{"compound": "tetragonal Gd2Ni2O5", "space_group": "P4/mmm, tetragonal", "method": "HSE06", "computed band gap E_g [eV]": 1.74}
{"compound": "LiMnTiO4", "space_group": "P4322", "method": "r2SCAN", "computed band gap E_g [eV]": 1.27}
{"compound": "tetragonal Ag2MgSiTe4", "space_group": "I-4, tetragonal", "method": "DD-RSH-CAM with spin-orbit coupling", "computed band gap E_g [eV]": 1.85}
{"compound": "Mg2Sc3CrS8", "space_group": "R-3m", "method": "HSE06", "computed band gap E_g [eV]": 2.60}
{"compound": "TlSmTe2", "space_group": "R-3m", "method": "r2SCANh", "remark": "4f levels left out", "computed band gap E_g [eV]": 1.28}
{"compound": "LiInSi2O6", "space_group": "C2/c", "method": "HSE06", "computed band gap E_g [eV]": 5.68}
{"compound": "melilite-type Sr2ZnGe2O7", "method": "an optimally tuned hybrid with spin-orbit coupling", "computed band gap E_g [eV]": 6.31, "measured": "band gap 4.31 eV (powder, 295 K, diffuse reflectance)"}
{"compound": "orthorhombic AgInTeS", "space_group": "I212121, orthorhombic", "method": "HSE06", "computed band gap E_g [eV]": 1.15}